DFT results

Within r2SCAN+rVV10, Sr4PbTe3Se2 in Cm (remark: doubtful: it includes the strain energy of another functional's geometry) is found to have an energy of mixing ΔE_mix (reference states: Sr4PbSe5 and Sr4PbTe5, both in space group I4/m) of 19.47 meV/atom.
Within DFT (r2SCAN), Ag2CdGeO4 in I-4 is found to have an enthalpy of formation of -1.03 eV/atom.
NaMgCuSe2 in P2/c was studied in DFT (PBEsol), where its transverse elastic wave velocity in the polycrystal equals 1.747 km s⁻¹ and its Debye temperature from elastic wave velocities equals 204.7 K.
BaSrGa2Al2 in P4mm was studied in r2SCAN+SOC (remark: doubtful), where its N(E) within ~0.2 eV of EF equals 0.154 states/eV per atom.
La2MnCoSi6 in Amm2 (-1.5% biaxial strain in the (001) plane) was studied in DFT (r2SCAN) (remark: without LO-TO splitting), where its highest-frequency Γ mode without LO–TO splitting equals 392 1/cm.
Within hybrid DFT (HSE06), YAsTe in P4/nmm (on the lattice of ScAsTe) (remark: without LO-TO splitting) is found to have a highest-frequency Γ mode without LO–TO splitting of 234 1/cm.
Within DFT (r2SCAN), LiBaAlSb2 in I-4m2 is found to have an enthalpy of formation of -0.84 eV/atom.
Within r2SCAN+D3(BJ), Al4Se3SH4 in P1 (remark: doubtful) is found to have a me* of 0.82 m_e.
NbRhNi2 in P4/mmm was studied in SevenNet-l3i5 (machine-learned potential), where its atomic volume equals 13.5 Å³ per atom.
Within DFT-LDA, InBrCl2 in P1 (remark: doubtful: it includes the strain energy of another functional's geometry) is found to have an enthalpy of formation of -1.24 eV/atom.
Within DFT (PBEsol), In2PSb in P3m1 is found to have a B0 of 51 GPa.
Within DFT (r2SCAN), ordered Cs0.2K0.8F in C2/m is found to have a ρ of 3.124 g/cc, an average nearest-neighbor distance ⟨dNN⟩ of 2.640 Å, a cell length a of 12.79 Å, a cell length b of 3.861 Å, a lattice parameter c of 9.495 Å and a lattice parameter β (conventional cell) of 119.4 degrees.
CaRhGa3 in I4mm was studied in DFT (r2SCAN), where its c-axis resistivity–mean free path product equals 12.11 10⁻¹⁶ Ω m².
CdZn3SeTe3 in Amm2 was studied in DFT (r2SCAN), where its atomic volume equals 28.6 Å³ per atom.
Sr2Cd2SiGe in P4mm was studied in DFT (PBEsol), where its B0 equals 48 GPa.
Within Tersoff (force field), ordered Si0.5Ge0.5 in Fmmm (at 3 GPa) (remark: doubtful: it relaxed to a cell whose proportions differ from the given one's by over 8%; without LO-TO splitting) is found to have a highest-frequency Γ mode without LO–TO splitting of 555 1/cm. Experiment gives Si0.5Ge0.5 (diamond-type random alloy, Fd-3m) a highest zone-centre phonon of 490 cm⁻¹ (film, 300 K, Raman scattering).
BaPtTe in I41md was studied in WC, where its atomic volume equals 28.3 Å³ per atom.
ordered Mg0.75Zn0.25O in R-3m (+1.6% uniaxial strain along [1-100]) was studied in AM05, where its computed Eg equals 3.31 eV.
YMgB4 in P6/mmm (2 + 2 superlattice) was studied in DFT (r2SCAN) (remark: doubtful), where its ρ(300 K) equals 26.3 μΩ cm.
CsVOBrCl3 in P1 was studied in hybrid DFT (HSE06), where its atomic volume equals 31.8 Å³ per atom.
AlSiP in P3m1 (-3% uniaxial strain along [0001]) was studied in hybrid DFT (HSE06), where its computed Eg equals 1.49 eV.
Within PET-OMat-S (machine-learned potential), Ag9Li in P4/mmm is found to have a B0 of 71 GPa.
Within DFT (PBEsol), AuRhS2 in R-3m (remark: without LO-TO splitting) is found to have a highest-frequency Γ mode without LO–TO splitting of 444 1/cm.
Sc3In3Al2N8 in P2/m was studied in DFT (PBEsol), where its Debye temperature from elastic wave velocities equals 669.2 K.
Within hybrid DFT (HSE06), wurtzite MgTe is found to have a computed Eg of 3.30 eV. As measured, it has a band gap of 3.49 eV (β, wurtzite, direct).
Sc4AsSb2Bi in P2/m was studied in r2SCAN+rVV10, where its N(E) within ~0.4 eV of EF equals 0.171 states/eV per atom.
AgHg2InSe4 in I-42m was studied in SCAN+rVV10, where its computed Eg equals 0.00 eV.
Within DD-r2SCANH+SOC, In2PbCl6 in R3 (on the lattice of In2PbBr6) is found to have a computed Eg of 4.78 eV.
Within hybrid DFT (HSE06), Mg3PtPd2 in P4/mmm is found to have an enthalpy of formation of -0.91 eV/atom.
MgFeF6 in R-3 (+2.4% biaxial strain in the (0001) plane, other dimensions held) was studied in r2SCAN+rVV10, where its magnetization M equals 0.50 μB/atom.
Within DFT (PBEsol), SrAg2Si2 in I4/mmm is found to have a N(E) within ~0.2 eV of EF of 0.296 states/eV per atom, a direction-averaged ωp of 5.354 eV, an intraband plasma energy for polarisation parallel to the basal plane of 5.045 eV, an unscreened plasma frequency along c of 5.925 eV, a directionally averaged resistivity–mean free path product of 15.15 10⁻¹⁶ Ω m² and a ρ0λ within the basal plane of 16.89 10⁻¹⁶ Ω m².
Within DFT (r2SCAN), ordered Ga0.75Al0.25N in I-42m (-4.5% uniaxial strain along [001]) is found to have a lowest Γ-point phonon frequency excluding acoustic modes (imaginary reported as negative) of 215.4 1/cm.